Computed values

Within SevenNet-l3i5 (machine-learned potential), Co4 Hf1 Mo1 (space group F-43m) is found to have a frequency of the lowest Γ-point optical mode (negative values denote imaginary frequencies) of 71.38 1/cm.
Within DFT (PBEsol), ordered InP0.5As0.5 (space group P3m1) (+3% (0001) biaxial strain, out-of-plane dimension fixed) is found to have a frequency of the lowest Γ-point optical mode (negative values denote imaginary frequencies) of 29.87 1/cm.
CaMg2Bi2 (space group P-3m1) (+3% uniaxial strain along [0001]) was studied in DFT (PBEsol), where its frequency of the lowest Γ-point optical mode (negative values denote imaginary frequencies) equals 55.74 1/cm.
Within DFT (r2SCAN), wurtzite aluminum nitride (space group P63mc) is found to have a frequency of the lowest Γ-point optical mode (negative values denote imaginary frequencies) of 249.6 1/cm.
As1 Au1 Ca2 (space group Fm-3m) ((110) plane strained biaxially by -3%) was studied in DFT (PBE), where its frequency of the lowest Γ-point optical mode (negative values denote imaginary frequencies) equals 55.87 1/cm.
K1 Nb1 S3 (space group R3m) was studied in DFT (PBEsol), where its frequency of the lowest Γ-point optical mode (negative values denote imaginary frequencies) equals 87.69 1/cm, its direction-averaged optical dielectric constant equals 12.64 and its directionally averaged long-wavelength refractive index equals 3.556.
Within MACE-MPA-0+D3(BJ) (machine-learned potential), Ce3 O8 Zr1 (space group C2/m) is found to have a frequency of the lowest Γ-point optical mode (negative values denote imaginary frequencies) of 59.97 1/cm.
Within MACE-MPA-0 (machine-learned potential), RuAl2 (space group I4/mmm) (-1.5% uniaxial strain along [100], other dimensions held) is found to have a frequency of the lowest Γ-point optical mode (negative values denote imaginary frequencies) of 236.8 1/cm.
As1 Ga6 P4 Sb1 (space group Cm) was studied in PET-OMAD-S+D3(BJ) (machine-learned potential), where its frequency of the lowest Γ-point optical mode (negative values denote imaginary frequencies) equals 60.45 1/cm.
Within SevenNet-0 (machine-learned potential), Li2 Ni1 S4 V1 (space group C2/m) is found to have a frequency of the lowest Γ-point optical mode (negative values denote imaginary frequencies) of -25.23 1/cm.
Within r2SCAN+rVV10, BP (boron phosphide) (space group P63/mmc) is found to have a frequency of the lowest Γ-point optical mode (negative values denote imaginary frequencies) of 49.15 1/cm.
Fe5 Pd3 Pt2 (space group R-3m) was studied in MACE-MPA-0 (machine-learned potential), where its frequency of the lowest Γ-point optical mode (negative values denote imaginary frequencies) equals 17.28 1/cm.
Within PET-OMat-S (machine-learned potential), As2 Ni3 Pt3 (space group P-4m2) is found to have a frequency of the lowest Γ-point optical mode (negative values denote imaginary frequencies) of -39.19 1/cm.
Within DFT (LDA), a sheet of NiF2 (remark: doubtful) is found to have a frequency of the lowest Γ-point optical mode (negative values denote imaginary frequencies) of 311.0 1/cm.
Within SevenNet-0 (machine-learned potential), Ca6 Pb1 Sr1 (space group P4/mmm) is found to have a frequency of the lowest Γ-point optical mode (negative values denote imaginary frequencies) of 22.73 1/cm.
A 2D slab of WTe2 (tungsten ditelluride) (in-plane strain: +2%, biaxial) was studied in PET-OMAD-S (machine-learned potential), where its frequency of the lowest Γ-point optical mode (negative values denote imaginary frequencies) equals 118.7 1/cm.
Within DFT (PBE), As2 C1 Ca2 Sc2 (space group P-6m2) is found to have a frequency of the lowest Γ-point optical mode (negative values denote imaginary frequencies) of 75.23 1/cm.
Ga1 In1 Se3 (space group P63/mmc) was studied in MACE-MPA-0 (machine-learned potential), where its frequency of the lowest Γ-point optical mode (negative values denote imaginary frequencies) equals -90.32 1/cm.
Al1 N1 O4 (space group P63mc) was studied in SevenNet-l3i5 (machine-learned potential), where its frequency of the lowest Γ-point optical mode (negative values denote imaginary frequencies) equals -166.5 1/cm.
Within DFT (PBE), ordered Al0.5Ga0.5N (space group P3m1) is found to have a frequency of the lowest Γ-point optical mode (negative values denote imaginary frequencies) of 181.7 1/cm, a direction-averaged optical dielectric constant of 5.171, a directionally averaged long-wavelength refractive index of 2.274 and a birefringence (ne − no) of 0.040. As measured, Al0.5Ga0.5N (alloy, P63mc) has an electronic permittivity of 4.4 (film, in the basal plane, infrared ellipsometry).
Within PET-OMat-S (machine-learned potential), V1 W3 (space group Cmmm) is found to have a frequency of the lowest Γ-point optical mode (negative values denote imaginary frequencies) of 96.21 1/cm.
Within DFT (PBE), YAlO3 (yttrium orthoaluminate) (space group R-3c) ((0001) plane strained biaxially by +2.25%) is found to have a frequency of the lowest Γ-point optical mode (negative values denote imaginary frequencies) of 65.56 1/cm.
Within revPBE+D3(BJ), Se (selenium) (space group P3121) ((0001) plane strained biaxially by -1.2%) is found to have a frequency of the lowest Γ-point optical mode (negative values denote imaginary frequencies) of 138.1 1/cm.
Within MACE-MPA-0+D3(BJ) (machine-learned potential), tetragonal strontium titanate (space group I4/mcm) ((001) plane strained biaxially by -3%) is found to have a frequency of the lowest Γ-point optical mode (negative values denote imaginary frequencies) of -160.4 1/cm.
Within SevenNet-0 (machine-learned potential), Al5 As2 Ga1 N4 (space group P31m) is found to have a frequency of the lowest Γ-point optical mode (negative values denote imaginary frequencies) of 106.7 1/cm.
ordered ZnS0.5Se0.5 (space group P3m1) (uniaxial strain ∥ [11-20]: +2%) was studied in DFT (LDA), where its frequency of the lowest Γ-point optical mode (negative values denote imaginary frequencies) equals 59.78 1/cm.
Au1 Zn3 (space group P-6m2) was studied in WC, where its frequency of the lowest Γ-point optical mode (negative values denote imaginary frequencies) equals 63.54 1/cm.
N6 Nb2 Ti3 Zr1 (space group P3m1) was studied in PET-OMat-S (machine-learned potential), where its frequency of the lowest Γ-point optical mode (negative values denote imaginary frequencies) equals 92.14 1/cm.
Within DFT (PBE), Mg3ZnO4 (space group P4/mmm) (-3.6% uniaxial strain along [001]) is found to have a frequency of the lowest Γ-point optical mode (negative values denote imaginary frequencies) of 141.8 1/cm and a direction-averaged optical dielectric constant of 3.634.
Within PET-MAD-S 1.6+D3(BJ) (machine-learned potential), InS (indium monosulfide) (space group R3m) (in the unit cell of InSe) is found to have a frequency of the lowest Γ-point optical mode (negative values denote imaginary frequencies) of 40.55 1/cm.
F6 Li1 Rb2 Rh1 (space group P-3m1) was studied in PET-MAD-S 1.6 (machine-learned potential), where its frequency of the lowest Γ-point optical mode (negative values denote imaginary frequencies) equals 37.24 1/cm.
Al1 Pd3 (space group Pm-3m) (in the unit cell of Ni3Al) was studied in PET-OMat-S (machine-learned potential), where its frequency of the lowest Γ-point optical mode (negative values denote imaginary frequencies) equals 216.5 1/cm.